Crystal	Space group	System	measured	Functional	Remark	Result
Ga$_{2}$PAs	No. 29	(100) slab, d$_{slab}$ = 10.2 Å	-	r2SCAN	-	surface energy per unit area 0.63 J/m^2
Hf$_{3}$ZrC$_{2}$Sn$_{2}$	No. 156	(11-20) slab, d$_{slab}$ = 8.3 Å	-	vdW-DF2	-	N(E) within ~0.2 eV of E$_{F}$ 0.544 states/eV per atom
AlGaSe$_{3}$	-	neutral vacant Al site (Va$_\text{Al}$) in a sheet, 60 atoms per supercell, pure elements as reference	-	HSE06	doubtful: it includes the strain energy of another functional's geometry	energy of formation 5.48 eV
FeCoPt3Ni4	Cm	-	-	PBEsol	-	K$_{0}$ 241 GPa
BeMgSi$_{2}$P$_{4}$	No. 82	Ga replacing Si (Ga$_\text{Si}$) (site 1 of 2), 1/10 substitution	-	PBEsol	doubtful: the cells may be in different spin or electronic states, so their differences needn't come from the stated change	calculated widest band gap in the vicinity of the Fermi level 1.126 eV
SnPtSc	-	slab model of the (110) surface, approximately 9 Å thick, with Au on the outermost Pt sites	-	r2SCAN	-	N(E) within ~0.2 eV of E$_{F}$ 0.839 states/eV per atom
Al$_{2}$CoTa	No. 123	-	-	PET-OMat-S (machine-learned potential)	without LO-TO splitting	maximum zone-center phonon frequency (no LO-TO splitting) 375 cm⁻¹
PbAg$_{2}$Br$_{4}$	No. 12	(110) slab, d$_{slab}$ = 12.7 Å	-	HSE03	-	electron affinity χ 3.40 eV
In$_{2}$NiCa	No. 63	(001) slab, d$_{slab}$ = 3.8 Å	-	PBEsol+DMFT	-	largest paramagnetic-state d-shell local moment at long times 0.087 μ_B; largest instantaneous d-shell moment m$_{inst}$ 0.954 μ_B; QP mass enhancement 1.099
SnAg$_{2}$BeTe$_{4}$	No. 121	(100) slab, d$_{slab}$ = 9.1 Å	-	r2SCAN	-	avg. NN distance r$_{NN}$ 2.612 Å; slab thickness between the outermost nuclei 9.055 Å; shortest interatomic distance d$_{min}$ 2.490 Å
Ni$_{4}$CaSrF$_{12}$	No. 12	-	-	r²SCAN+rVV10	doubtful	electron effective mass 6.30 m_e
AlCo$_{3}$	No. 225	Cu replacing Co (Cu$_\text{Co}$) (next to 4 Al and 4 Co), 1/24 substitution	-	MACE-MPA-0 (machine-learned potential)	-	substitutional energy 0.37 eV
GaNb	No. 141	(001) slab, d$_{slab}$ = 14.8 Å	-	r²SCAN+D3(BJ)-ATM	-	surface energy per unit area 2.58 J/m^2
Ga$_{2}$Sr$_{5}$	No. 15	-	-	PET-OMAD-S (machine-learned potential)	-	minimum optical phonon frequency ω$_{min}$ at the Γ point (imaginary modes negative) 38.74 cm⁻¹
Ti3InAl2	P4/mmm	-	-	r²SCAN+D3(BJ)-ATM	-	formation energy -0.39 eV/atom
Zn$_{2}$Mg$_{2}$BaGe$_{2}$	No. 166	-	-	r2SCAN	-	formation energy -0.33 eV/atom
AuAg2Sn	P4/mmm	Mg substituting for Ag, 1 in 16	-	r2SCAN	-	unit-cell parameter a 4.162 Å; c lattice constant 4.372 Å; average of the 12 shortest interatomic distances from the doping site 2.984 Å; relative change in mean atomic volume 0.193 %
HfYSb	No. 129	(001) slab, d$_{slab}$ = 8.1 Å	-	LDA (VWN)	doubtful: it includes the strain energy of another functional's geometry	surface energy per unit area 0.95 J/m^2
CuSbS2	P-1	Ni substituting for Cu (2-fold site), 1 in 8	-	r²SCAN+rVV10	-	net spin magnetic moment per cell 1 μ_B; maximum site-projected spin moment 0.786 μ_B
TaNb7N5	Amm2	neutral Nb vacancy (site 2 of 4), 26-atom cell, from the pure elements	-	r2SCAN	-	energy of formation 1.96 eV
Ga$_{3}$In$_{5}$Te$_{2}$Se$_{4}$S$_{2}$	No. 6	-	-	rev-vdW-DF2	-	mean atomic volume 28.8 Å3/atom
Ni$_{6}$PtPdB$_{4}$	No. 38	-	-	PET-OMat-S (machine-learned potential)	-	mean atomic volume 9.7 Å3/atom
WTaS$_{3}$Te	-	Bi replacing Te (Bi$_\text{Te}$) in a sheet, 1/6 substitution	-	r2SCAN	-	N(E) within ~0.4 eV of E$_{F}$ 0.443 states/eV per atom
CdP2	Pna21	W substituting for Cd, 1 in 8	undoped CdP2 (phase not stated): band gap = 1.93 eV (approximate)	HSE06	-	calculated widest band gap in the vicinity of the Fermi level 0.780 eV; calculated occupied-unoccupied gap 0.780 eV
baddeleyite-type ScOF	-	-	a = 5.167, b = 5.147, c = 5.248 Å (experimental cell quoted from Mater. Res. Bull. 14, on the paper's own axes)	r2SCAN	-	unit-cell parameter a 5.184 Å; b 5.159 Å; c lattice constant 5.252 Å; D$_{calc}$ 3.838 g cm⁻³; avg. NN distance r$_{NN}$ 2.094 Å; conventional unit-cell parameter β 99.81 °
MnCaBaTe$_{3}$	No. 63	Bi replacing Te (Bi$_\text{Te}$) (6-fold site), 1/18 substitution	-	PBEsol	not the ground state	substitutional energy 1.82 eV
CuW$_{4}$Ta$_{5}$	No. 123	-	-	r2SCAN	-	unit-cell parameter a 3.234 Å; c lattice constant 15.74 Å; D$_{calc}$ 17.18 g cm⁻³; avg. NN distance r$_{NN}$ 2.768 Å; shortest interatomic distance d$_{min}$ 2.731 Å
Zn$_{2}$CdMg$_{2}$S$_{5}$	No. 119	(100) slab, d$_{slab}$ = 7.8 Å	-	N12	doubtful: it includes the strain energy of another functional's geometry	surface energy per unit area 0.43 J/m^2
AlPS$_{2}$Se$_{2}$	No. 16	neutral vacant Al site (Va$_\text{Al}$) (next to 4 S), 24 atoms per supercell, pure elements as reference	-	LDA	doubtful: it includes the strain energy of another functional's geometry	energy of formation 4.93 eV
Sn$_{4}$SeTe$_{3}$	No. 13	N replacing Se (N$_\text{Se}$), 1/4 substitution	-	TM	doubtful: it includes the strain energy of another functional's geometry	substitutional energy 2.31 eV
D019 YMg$_{3}$	-	Mn replacing Mg (Mn$_\text{Mg}$), 1/18 substitution	-	PET-OMat-S (machine-learned potential)	-	substitutional energy 0.91 eV
AlIrFeMn	No. 160	-	-	HISS	-	N(E) within ~0.4 eV of E$_{F}$ 0.310 states/eV per atom; spin polarization near the Fermi level -11.54 %; maximum site-projected spin moment 4.151 μ_B